Calculated properties

PBE run on Ga3Co (P42/mnm, tetragonal), +2% uniaxial strain along [100] finished: lattice constant c = 6.439 Å, density = 6.910 g/cm³, mean distance to the nearest neighbour = 2.387 Å, shortest distance from Ga to its first shell of neighbours = 2.381 Å, longest distance from Ga to its first shell of neighbours = 2.927 Å, mean transverse strain = -0.522 % [experimental value: unstrained Ga3Co (P42/mnm): a = 6.23, c = 6.431 Å]
PET-MAD-S 1.6 (machine-learned potential) run on InAu4Ge (P-6m2, hexagonal) finished: formation energy = 0.07 eV per atom
PBEsol run on In2CuGeO6 (P-6m2, hexagonal) finished: formation energy = -1.34 eV per atom
PBE run on InNiCuAg (F-43m, cubic) finished: density of states within about 0.2 eV of the Fermi level = 0.452 states/eV per atom, mean Fermi velocity = 7.986 10⁵ m/s